{"compound": "MnSeO4", "space_group": "Cmcm", "system": "spins alternating (001) planes", "method": "SCAN", "largest spin moment on one atom [μB]": 4.516, "energy relative to the ferromagnetic start [meV per Mn atom]": -24.54, "measured": "MnSeO4 (α, NiSO4 type, Cmcm): ordered moment = 4.76 μB (for Mn, 5 K, neutron diffraction)"}
{"compound": "InFe3O6", "space_group": "R3", "method": "r²SCAN+rVV10", "largest spin moment on one atom [μB]": 4.036}
{"compound": "Ba2NiSi2O7", "space_group": "P2_12_12", "method": "DFT (r2SCAN)", "largest spin moment on one atom [μB]": 1.700}
{"compound": "TiTaO4", "space_group": "P-42_1m", "method": "SCAN", "largest spin moment on one atom [μB]": 0.817}
{"compound": "CrVO4", "space_group": "I4_1md", "method": "revTPSS", "largest spin moment on one atom [μB]": 2.456, "measured": "CrVO4 (Cmcm): ordered moment = 2.1 μB (powder, for Cr, 4.2 K, low-resolution neutron diffraction)"}
{"compound": "Ba2InCrO5", "space_group": "Ima2", "method": "PBE+U", "largest spin moment on one atom [μB]": 2.790}
{"compound": "MnBr2", "space_group": "P4_2/mnm", "method": "vdW-DF-C09", "remark": "not the ground state", "largest spin moment on one atom [μB]": 4.510, "measured": "MnBr2 (trigonal, P-3m1): ordered moment = 5 μB (for Mn, 1.35 K)"}
{"compound": "BaCaCr4O8", "space_group": "Cmc2_1", "method": "PBE+U", "largest spin moment on one atom [μB]": 2.910}
{"compound": "Ce2YScO6", "space_group": "P3m1", "system": "+1.5% shear strain between [0001] and [1-100]", "method": "DFT-PBEsol", "largest spin moment on one atom [μB]": 0.888, "energy relative to the unstrained cell [meV/atom]": 0.668, "shear stress [GPa]": 1.071}
{"compound": "RhPt2Pd2Au3", "space_group": "P2/m", "method": "TPSS", "remark": "doubtful", "largest spin moment on one atom [μB]": 0.837}
{"compound": "Sr4Co6O13", "space_group": "Fmm2", "method": "PBE+U", "largest spin moment on one atom [μB]": 2.950}
{"compound": "zircon-type LuVO4", "method": "PBE+U", "largest spin moment on one atom [μB]": 0.000}
{"compound": "LiFeC2O6", "space_group": "R32", "system": "-0.75% uniaxial strain along [0001]", "method": "DFT-PBE", "largest spin moment on one atom [μB]": 4.024, "energy relative to the unstrained cell [meV/atom]": 0.315, "uniaxial stress, positive in tension [GPa]": -0.873}
{"compound": "CdMnTe2", "space_group": "Cm", "system": "+3.6% uniaxial strain along [010]", "method": "DFT (LDA)", "largest spin moment on one atom [μB]": 4.035}
{"compound": "TiSTe", "space_group": "P-6m2", "method": "hybrid DFT (HSE06)", "largest spin moment on one atom [μB]": 0.317}
{"compound": "Cu2V2O7", "space_group": "C2/m", "system": "+3.38% shear strain between [100] and [010]", "method": "DFT-PBE", "largest spin moment on one atom [μB]": 0.494, "energy relative to the unstrained cell [meV/atom]": 0.430, "shear stress [GPa]": 0.265, "measured": "unstrained Cu2V2O7 (Fdd2): ordered moment = 0.93 μB (for Cu, neutron diffraction)"}
{"compound": "MnGa4", "space_group": "Im-3m", "method": "DFT (LDA)", "largest spin moment on one atom [μB]": 0.860, "measured": "ordered moment = 0.8 μB (for Mn, at 1.5 K, by neutron powder diffraction, on a polycrystal)"}
{"compound": "La2TiGaO6", "space_group": "P4/mmm", "system": "at 10 GPa", "method": "hybrid DFT (HSE06)", "largest spin moment on one atom [μB]": 0.443}
{"compound": "MnAl2Te4", "space_group": "Fmm2", "system": "-1.6% biaxial strain in the (001) plane", "method": "DFT-PBEsol", "largest spin moment on one atom [μB]": 3.977}
{"compound": "Bi2FeAlO6", "space_group": "R3", "method": "PBEsol0", "remark": "not the ground state", "largest spin moment on one atom [μB]": 4.191}
{"compound": "MnHgSe2", "space_group": "Cm", "system": "+3% uniaxial strain along [001]", "method": "DFT-PBE", "largest spin moment on one atom [μB]": 4.117, "energy relative to the unstrained cell [meV/atom]": 3.037, "uniaxial stress, positive in tension [GPa]": 1.209}
{"compound": "MgNi2O4", "space_group": "I4_1/amd", "method": "DFT (r2SCAN)", "largest spin moment on one atom [μB]": 0.900}
{"compound": "Fe2S3O12", "space_group": "R-3", "system": "+2% biaxial strain in the (0001) plane", "method": "DFT-PBE", "largest spin moment on one atom [μB]": 3.974, "measured": "unstrained Fe2S3O12 (monoclinic, P21/c): ordered moment = 4.52 μB (for Fe, neutron diffraction)"}
{"compound": "LaBiFe2O6", "space_group": "R3", "method": "RPBE", "largest spin moment on one atom [μB]": 3.763}